BiSO (space group I4/mmm) was studied in DFT (PBEsol), where its polycrystalline shear modulus in the Voigt-Reuss-Hill approximation equals 17.92 GPa, its Young's modulus (Voigt–Reuss–Hill average) equals 50.04 GPa, its single-crystal elastic constant C11 equals 147.5 GPa, its single-crystal elastic constant C12 equals 86.99 GPa and its single-crystal elastic constant C13 equals 39.88 GPa.
Within PET-OMat-S (machine-learned potential), Ag$_2$ZnSiS$_2$Te$_2$ (space group C2) is found to have a polycrystalline shear modulus in the Voigt-Reuss-Hill approximation of 16.16 GPa, a Young's modulus (Voigt–Reuss–Hill average) of 43.21 GPa, an isotropic Poisson ratio (VRH) of 0.337, a polycrystalline longitudinal sound velocity of 3.590 km/s, a polycrystalline shear wave velocity of 1.779 km/s and a θ$_D$^el of 201.8 K.
HfPt$_5$ (space group Cmmm) was studied in MACE-MPA-0 (machine-learned potential), where its polycrystalline shear modulus in the Voigt-Reuss-Hill approximation equals 80.32 GPa, its Young's modulus (Voigt–Reuss–Hill average) equals 215.5 GPa, its isotropic Poisson ratio (VRH) equals 0.342, its polycrystalline longitudinal sound velocity equals 4.113 km/s, its polycrystalline shear wave velocity equals 2.017 km/s and its θ$_D$^el equals 266.7 K.
LiZrRhGe (space group F$\bar{4}$3m) was studied in PET-OMAD-S (machine-learned potential), where its polycrystalline shear modulus in the Voigt-Reuss-Hill approximation equals 55.81 GPa, its Young's modulus (Voigt–Reuss–Hill average) equals 147.8 GPa, its single-crystal elastic constant C11 equals 179.8 GPa, its single-crystal elastic constant C12 equals 120.6 GPa, its single-crystal elastic constant C44 equals 85.26 GPa and its isotropic Poisson ratio (VRH) equals 0.324.
Cd$_3$Hg$_3$Se$_2$Te$_3$S (space group Cm) was studied in Stillinger-Weber (force field), where its polycrystalline shear modulus in the Voigt-Reuss-Hill approximation equals 20.72 GPa, its Young's modulus (Voigt–Reuss–Hill average) equals 54.35 GPa, its maximum zone-centre phonon frequency ω$_{max}$ of the modelled cell equals 336.7 1/cm, its Cd$_3$Hg$_3$Se$_2$Te$_4$–Cd$_3$Hg$_3$Se$_2$S$_4$ mixing energy (Cm endmembers as reference) equals 10.29 meV/atom, its isotropic Poisson ratio (VRH) equals 0.312 and its polycrystalline longitudinal sound velocity equals 3.303 km/s.
Within PET-MAD-S 1.6 (machine-learned potential), ordered Mg$_2$CuSn$_{0.5}$Ge$_{0.5}$ (space group P$\bar{6}$m2) is found to have a polycrystalline shear modulus in the Voigt-Reuss-Hill approximation of 23.20 GPa, a Young's modulus (Voigt–Reuss–Hill average) of 61.42 GPa, a single-crystal elastic constant C11 of 105.2 GPa, a single-crystal elastic constant C12 of 70.19 GPa, a single-crystal elastic constant C13 of 30.13 GPa and a single-crystal elastic constant C33 of 74.83 GPa.
Ca$_2$SrO$_3$ (space group P$\bar{3}$m1) was studied in PET-OMAD-S (machine-learned potential), where its polycrystalline shear modulus in the Voigt-Reuss-Hill approximation equals 69.89 GPa, its Young's modulus (Voigt–Reuss–Hill average) equals 170.9 GPa, its single-crystal elastic constant C11 equals 191.2 GPa, its single-crystal elastic constant C12 equals 57.10 GPa, its single-crystal elastic constant C13 equals 57.29 GPa and its single-crystal elastic constant C33 equals 198.8 GPa.
Within DFT (PBEsol), In2Ga2P3As (space group Cmm2) is found to have a polycrystalline shear modulus in the Voigt-Reuss-Hill approximation of 38.54 GPa, a Young's modulus (Voigt–Reuss–Hill average) of 97.97 GPa, an isotropic Poisson ratio (VRH) of 0.271, a H$_V$ (empirical estimate) of 5.819 GPa and a polycrystalline longitudinal sound velocity of 5.062 km/s.
MgNbOsGa (space group F$\bar{4}$3m) was studied in PET-MAD-S 1.6+D3(BJ) (machine-learned potential), where its polycrystalline shear modulus in the Voigt-Reuss-Hill approximation equals 84.37 GPa, its Young's modulus (Voigt–Reuss–Hill average) equals 221.3 GPa, its single-crystal elastic constant C11 equals 265.1 GPa, its single-crystal elastic constant C12 equals 161.0 GPa, its single-crystal elastic constant C44 equals 116.6 GPa and its isotropic Poisson ratio (VRH) equals 0.311.
Within Stillinger-Weber (force field), Cd4Hg2S3Se3 (space group Cm) is found to have a polycrystalline shear modulus in the Voigt-Reuss-Hill approximation of 30.49 GPa, a Young's modulus (Voigt–Reuss–Hill average) of 77.96 GPa, a maximum zone-centre phonon frequency ω$_{max}$ of the modelled cell of 358.3 1/cm, an isotropic Poisson ratio (VRH) of 0.278, a polycrystalline longitudinal sound velocity of 3.994 km/s and a polycrystalline shear wave velocity of 2.213 km/s.
Within PET-OMat-S (machine-learned potential), LaNbGe (space group P4/nmm) is found to have a polycrystalline shear modulus in the Voigt-Reuss-Hill approximation of 16.67 GPa, a Young's modulus (Voigt–Reuss–Hill average) of 45.21 GPa, a single-crystal elastic constant C11 of 82.44 GPa, a single-crystal elastic constant C12 of 77.96 GPa, a single-crystal elastic constant C13 of 32.66 GPa and a single-crystal elastic constant C33 of 55.59 GPa.
YVIr$_2$Al (space group I$\bar{4}$m2) was studied in MACE-MPA-0 (machine-learned potential), where its polycrystalline shear modulus in the Voigt-Reuss-Hill approximation equals 39.04 GPa, its Young's modulus (Voigt–Reuss–Hill average) equals 106.9 GPa, its single-crystal elastic constant C11 equals 173.1 GPa, its single-crystal elastic constant C12 equals 106.2 GPa, its single-crystal elastic constant C13 equals 121.3 GPa and its single-crystal elastic constant C33 equals 193.8 GPa.
IrBiP (space group P2$_1$/c) was studied in DFT (PBEsol), where its polycrystalline shear modulus in the Voigt-Reuss-Hill approximation equals 82.99 GPa, its Young's modulus (Voigt–Reuss–Hill average) equals 208.9 GPa, its maximum zone-centre phonon frequency ω$_{max}$ of the modelled cell equals 461.4 1/cm, its isotropic Poisson ratio (VRH) equals 0.259, its polycrystalline longitudinal sound velocity equals 4.569 km/s and its polycrystalline shear wave velocity equals 2.606 km/s.
Experimentally, V2AlC (211 MAX phase, P63/mmc) has a Young's modulus of 283 GPa, a Poisson's ratio of 0.2 and a transverse speed of sound of 4913 m/s. Experimentally, V2AlC (P63/mmc) has a shear modulus of 116 GPa and a longitudinal speed of sound of 7.989 km/s (polycrystal, ultrasonic speeds of sound). Within PET-OMAD-S (machine-learned potential), vanadium aluminium carbide (space group R$\bar{3}$m) is found to have a polycrystalline shear modulus in the Voigt-Reuss-Hill approximation of 74.15 GPa, a Young's modulus (Voigt–Reuss–Hill average) of 192.9 GPa, a ΔE (vs. P63/mmc phase) of 49.41 meV/atom, an isotropic Poisson ratio (VRH) of 0.301, a polycrystalline longitudinal sound velocity of 7.249 km/s and a polycrystalline shear wave velocity of 3.868 km/s.
TaNb$_6$Ag (space group Pm$\bar{3}$) was studied in MACE-MPA-0 (machine-learned potential), where its polycrystalline shear modulus in the Voigt-Reuss-Hill approximation equals 49.91 GPa, its Young's modulus (Voigt–Reuss–Hill average) equals 134.8 GPa, its single-crystal elastic constant C11 equals 241.0 GPa, its single-crystal elastic constant C12 equals 105.2 GPa, its single-crystal elastic constant C44 equals 40.55 GPa and its isotropic Poisson ratio (VRH) equals 0.351.
Within MACE-MPA-0 (machine-learned potential), Ba$_2$Sr$_2$CuPdO$_4$Se$_2$ (space group I$\bar{4}$m2) is found to have a polycrystalline shear modulus in the Voigt-Reuss-Hill approximation of 26.04 GPa, a Young's modulus (Voigt–Reuss–Hill average) of 67.26 GPa, a maximum zone-centre phonon frequency ω$_{max}$ of the modelled cell of 510.0 1/cm, an isotropic Poisson ratio (VRH) of 0.291, a polycrystalline longitudinal sound velocity of 3.900 km/s and a polycrystalline shear wave velocity of 2.117 km/s.